First-principles data

compound  symmetry  system  method  result  lab value
BiCoRh2  I4/mmm, no. 139  parallel spin alignment  SCAN+rVV10  volume 15.2 Å³/atom  -
NbSi8W3  Cmmm, no. 65  -  MACE-MPA-0 (machine-learned potential)  bulk modulus 274 GPa  -
AlMo8  I4/mmm  -  PET-OMat-S (machine-learned potential)  shear modulus (Hill average) 98.29 GPa; Young's modulus (Hill average) 257.9 GPa; elastic constant C11 365.2 GPa; elastic constant C12 161.6 GPa; elastic constant C13 151.9 GPa; elastic constant C33 394.9 GPa  -
Al7Nb2Ni2Ta  Cm, no. 8  -  r2SCAN  lattice constant a 13.54 Å; lattice constant b 5.395 Å; lattice constant c 4.935 Å; density 6.217 g/cm³; mean distance to the nearest neighbour 2.647 Å; β of the conventional cell 94.03 °  -
CdCu2S4Si  I-42m, no. 121  -  PET-OMat-S (machine-learned potential)  volume 19.5 Å³/atom  CdCu2S4Si (Pmn21): volume = 19.24 Å³/atom (diffraction)
AgF6Sb  Fm-3m, no. 225  -  PBEsol  Poisson's ratio (Hill average) 0.401  -
Co7Ge6Zr4  Im-3m, no. 229  -  WC  density of states within about 0.4 eV of the Fermi level 0.565 states/eV per atom  -
Cd2SSe3Te2Zn4  Cm, no. 8  -3% isotropic strain within the (001) plane  HSE06  longest distance from S to its first shell of neighbours 2.532 Å; strain normal to the (001) plane 2.207 %  -
CN4Si2  Aea2, no. 41  under uniaxial strain of -1% in the [010] direction  GFN1-xTB (tight binding)  hole mass (harmonic mean over directions) 2.712 m_e; energy relative to the unstrained cell 0.952 meV/atom; uniaxial stress, positive in tension -2.119 GPa  -
AuCoNi8V2  P-4m2, no. 115  -  MACE-MPA-0 (machine-learned potential)  shear modulus (Hill average) 95.43 GPa; Young's modulus (Hill average) 248.9 GPa; elastic constant C11 347.9 GPa; elastic constant C12 130.1 GPa; elastic constant C13 157.3 GPa; elastic constant C33 318.8 GPa  -
BiCl6Cr  C2, no. 5  uud spin arrangement  r2SCAN+rVV10  largest spin moment on one atom 2.687 μB; energy relative to the parallel start -1.419 meV per Cr atom  -
NbS6Se4Sn4  P3m1, no. 156  shear strain of +2.4% between the [11-20] and [1-100] directions  HSE06+D3(BJ)  density of states within about 0.4 eV of the Fermi level 0.123 states/eV per atom; energy relative to the unstrained cell 2.080 meV/atom; shear stress 1.271 GPa  -
BaCa3S4  P4/mmm  -  PBEsol  mean electron mass 0.42 m_e  -
CsRb3Gd4S8  R-3m  -  r2SCAN  energy of formation -2.13 eV/atom  -
Cl6K2NaU  Fm-3m, no. 225  -  PBEsol+U  net moment 0.30 μB/atom  -
Ag4GeS6Si  Cm, no. 8  at 6 gigapascals  PBEsol  hole mass (harmonic mean over directions) 0.725 m_e  -